{"formula": "Hf2ZrTiO8", "sg": "Cmmm", "xc": "PBEsol", "volume [Å³/atom]": 11.9}
{"formula": "AsTaO4", "sg": "Cmmm", "xc": "PBE", "volume [Å³/atom]": 12.4}
{"formula": "Cr5P4I4", "sg": "P3m1", "case": "+1% biaxial strain in the (0001) plane", "xc": "PBEsol", "volume [Å³/atom]": 21.0}
{"formula": "ScMg2Se3F", "sg": "P-6m2", "case": "+1.5% biaxial strain in the (0001) plane", "xc": "CHGNet 0.3.0 (machine-learned potential)", "volume [Å³/atom]": 19.2}
{"formula": "Ba3ZrSn2O9", "sg": "P4/mmm, no. 123", "case": "+1.2% biaxial strain in the (001) plane", "xc": "PBE", "volume [Å³/atom]": 15.0}
{"formula": "YScInN3", "sg": "P3m1, no. 156", "xc": "PBE", "volume [Å³/atom]": 13.1}
{"formula": "hcp Cu", "xc": "SCAN", "volume [Å³/atom]": 11.4, "experiment": "Cu (Fm-3m): volume = 11.81 Å³/atom (diffraction)"}
{"formula": "Ga2NAs", "sg": "P-4m2", "xc": "PET-OMAD-S (machine-learned potential)", "volume [Å³/atom]": 16.4}